DFT results

Measurements on FeAsS (P21/c) find a volume of 14.62 Å³/atom (diffraction). Within r2SCAN+rVV10, FeAsS [P2_1/c] is found to have a cell volume per atom of 14.1 Å3/atom.
ScAsTe [Pnma] was studied in r2SCAN+rVV10, where its cell volume per atom equals 22.2 Å3/atom.
La16RuPd31B32C16 [I-42m] was studied in DFT-r2SCAN, where its cell volume per atom equals 13.4 Å3/atom.
Ca12PbTi11(BO3)24 [P-1] was studied in DFT-r2SCAN, where its cell volume per atom equals 10.5 Å3/atom.